{"compound": "corundum-type Mg4Ta2O9", "space_group": "P-3c1", "method": "r2SCAN+D3", "remark": "the highest of several in any direction", "νLO(Γ) [cm⁻¹]": 815}
{"compound": "monoclinic cesium bismuth telluride (CsBi₄Te₆)", "space_group": "C2/m, #12", "method": "revPBE", "remark": "it relaxed far from the starting structure", "formation energy per atom [eV per atom]": -0.4}
{"compound": "cubic chromium (Cr)", "space_group": "Im3̄m, #229", "experiment": "shear modulus = 115 GPa (handbook value), Young's modulus = 279 GPa (293 K), Poisson's ratio = 0.21 (bcc), C11 = 346 GPa (single crystal), C12 = 67.8 GPa (single crystal, 293 K)", "method": "optB88-vdW", "effective isotropic shear modulus μ [GPa]": 124, "aggregate Young's modulus [GPa]": 308, "aggregate Poisson's ratio": 0.242, "elastic modulus C11 [GPa]": 451, "elastic modulus C12 [GPa]": 72.5, "elastic modulus C13 [GPa]": 72.5}
{"compound": "orthorhombic dicalcium cuprate (Ca₂CuO₃)", "space_group": "Immm, #71", "method": "DFT (r2SCAN)", "elastic modulus C44 [GPa]": 113, "elastic modulus C66 [GPa]": 42.3}
{"compound": "Ba3InS4Cl", "space_group": "I4/mcm", "method": "DFT (PBE)", "formation energy per atom [eV per atom]": -1.8}
{"compound": "tetragonal dimolybdenum nitride (Mo₂N)", "space_group": "I4₁/amd, #141", "experiment": "Mo2N (phase not stated): bulk modulus = 301 GPa", "method": "r2SCAN+D4", "bulk modulus B0 [GPa]": 325}
{"compound": "orthorhombic Rh₂Si", "space_group": "Pnma, #62", "method": "revPBE", "formation energy per atom [eV per atom]": -0.7}
{"compound": "scheelite-type lead tungstate", "space_group": "I4₁/a, #88", "method": "rVV10", "elastic modulus C33 [GPa]": 96.8, "elastic modulus C44 [GPa]": 26.4, "elastic modulus C66 [GPa]": 41.5}
{"compound": "zinc-blende ZnSe", "space_group": "F-43m", "system": "on the r2SCAN structure", "experiment": "band gap = 2.67 eV (zincblende)", "method": "QSGW with the vertex", "calculated Eg [eV]": 3.0}
{"compound": "tetragonal zirconium silicate (ZrSiO₄)", "space_group": "I4₁/amd, #141", "experiment": "shear modulus = 108.92 GPa (zircon, single crystal, 298 K, Hill average from single-crystal elastic constants, ultrasonic pulse), Young's modulus = 207 GPa (zircon, ceramic, sintered, 5-15% porosity), Poisson's ratio = 0.25 (zircon, 298 K), C11 = 423.7 GPa (ultrasonic pulse superposition and phase comparison), C12 = 70.3 GPa (ultrasonic pulse superposition and phase comparison), C13 = 149 GPa (zircon)", "method": "r2SCAN+D3", "effective isotropic shear modulus μ [GPa]": 108, "aggregate Young's modulus [GPa]": 280, "aggregate Poisson's ratio": 0.298, "elastic modulus C11 [GPa]": 428, "elastic modulus C12 [GPa]": 67.9, "elastic modulus C13 [GPa]": 156}
{"compound": "TmZn", "space_group": "Pm-3m", "experiment": "volume = 21.70 Å³/atom (diffraction)", "method": "r2SCAN, at 300 K with vibrations", "mean atomic volume [Å3/atom]": 21}
{"compound": "NaCl-type thorium mononitride", "experiment": "formation enthalpy = -93.5 kcal/mol (single crystal, 298 K)", "method": "rVV10", "formation energy per atom [eV per atom]": -1.6}
{"compound": "rock-salt LaS", "space_group": "Fm-3m", "experiment": "a = 5.857 Å (rocksalt, powder XRD)", "method": "rVV10", "unit cell dimension a [Å]": 5.926}
{"compound": "lacunar spinel Nb₄GaS₈", "experiment": "volume = 19.15 Å³/atom (50 K, diffraction)", "method": "HSEsol", "mean atomic volume [Å3/atom]": 19}
{"compound": "pyrite-type osmium diselenide", "experiment": "formation enthalpy = -136 kJ/mol (powder, 298 K, torsion effusion decomposition pressures)", "method": "DFT-LDA", "formation energy per atom [eV per atom]": -0.3}
{"compound": "pyrochlore ytterbium titanate", "experiment": "volume = 11.68 Å³/atom (diffraction)", "method": "B3LYP", "mean atomic volume [Å3/atom]": 12}
{"compound": "orthorhombic SnCu₂Tl₂S₄", "space_group": "Ibam, #72", "experiment": "a = 5.379, b = 11.268, c = 13.413 Å (175 K, diffraction, on the paper's own axes)", "method": "AM05", "unit cell dimension a [Å]": 5.201, "b [Å]": 11.474, "lattice constant c [Å]": 13.524}
{"compound": "sperrylite (platinum diarsenide)", "method": "AM05", "effective isotropic shear modulus μ [GPa]": 92.5, "aggregate Young's modulus [GPa]": 231, "aggregate Poisson's ratio": 0.251, "elastic modulus C11 [GPa]": 325, "elastic modulus C12 [GPa]": 69.4, "elastic modulus C13 [GPa]": 69.4}
{"compound": "Pd(IO3)2", "space_group": "Pbca", "experiment": "volume = 14.76 Å³/atom (293 K, diffraction)", "method": "MS2", "mean atomic volume [Å3/atom]": 16}
{"compound": "awaruite (Ni₃Fe)", "experiment": "C11 = 246 GPa (298 K), C12 = 148 GPa (298 K)", "method": "r2SCANh", "effective isotropic shear modulus μ [GPa]": 103, "aggregate Young's modulus [GPa]": 264, "aggregate Poisson's ratio": 0.276, "elastic modulus C11 [GPa]": 280, "elastic modulus C12 [GPa]": 154, "elastic modulus C13 [GPa]": 154}
{"compound": "orthorhombic Ag₂GeS₃", "space_group": "Cmc2₁, #36", "experiment": "band gap = 1.98 eV (optical absorption edge)", "method": "r2SCAN0", "calculated Eg [eV]": 2.7}
{"compound": "MnSiO3", "space_group": "P21/c", "method": "hybrid DFT (HSE06)", "remark": "in its own antiferromagnetic order", "magnetization M [μB per atom]": 0.0}
{"compound": "rhombohedral B4C", "space_group": "R-3m", "method": "MS2", "elastic modulus C33 [GPa]": 562, "elastic modulus C44 [GPa]": 159, "elastic modulus C66 [GPa]": 208}
{"compound": "Na3Sn2ClF6", "space_group": "R-3c", "system": "on the r2SCAN structure", "experiment": "band gap = 3.88 eV (UV-vis-NIR diffuse reflectance)", "method": "PBEsol with ACBN0's U's", "calculated Eg [eV]": 3.9}